compound & symmetry & case & theory & calculated band gap [eV] & experimental value \\
\hline
Hg4SSeTe2 & R3m & - & LAK & 0.00 & - \\
ScGaN2 & R-3m & +1% biaxial strain in the (0001) plane, other dimensions held & HSE06 hybrid DFT & 2.66 & - \\
ZnIn4SnN6 & Cm & - & DFT (PBEsol) & 0.00 & - \\
ScB7N8 & Cmm2 & - & PBE+D3(BJ) & 1.62 & - \\
Sr2TiSnO6 & #25 & - & revTPSS & 2.47 & - \\
GeSn2C2 & #44 & under an applied pressure of 0.5 GPa & rev-vdW-DF2 & 0.00 & - \\
TiWN2 & #187 & under biaxial strain of +2% in the (0001) plane & DFT (PBEsol) & 0.00 & - \\
In4AlGaAs6 & #21 & - & DFT (PBE) & 0.00 & - \\
ordered In0.5Al0.5P & #115 & +1% uniaxial deformation along [110] & DFT (PBEsol) & 1.44 & In0.5Al0.5P (alloy, F-43m): smallest direct gap 2.69 eV (film, 5 K) \\
Au3NiSn4 & #164 & - & rSCAN & 0.00 & - \\
SnGeSi2O8 & #1 & under biaxial strain of +3% in the (001) plane, other dimensions fixed & HSE06@PBE & 4.86 & - \\
zirconium dioxide (ZrO2) & #137 & under biaxial strain of -0.5% in the (001) plane & HSE06@PBE & 6.12 & unstrained ZrO2 (tetragonal, P42/nmc): band gap 5.8 eV \\
ordered Zn0.5Cd0.5Se & #156 & under biaxial strain of +1.2% in the (0001) plane & DFT (PBE) & 0.66 & unstrained Zn0.5Cd0.5Se (alloy, F-43m): band gap 2.1 eV (experimental value quoted from Adachi's 2009 compilation) \\
CdMn2ZnTe4 & #8 & - & DFT (PBE) & 0.32 & - \\
Ca2TiMnO6 & #123 & at the lattice parameters of Sr2TiMnO6 & DFT-LDA & 0.00 & - \\
HfZrN & Cmmm & +1% uniaxial strain along [010] & optB86b-vdW & 0.00 & - \\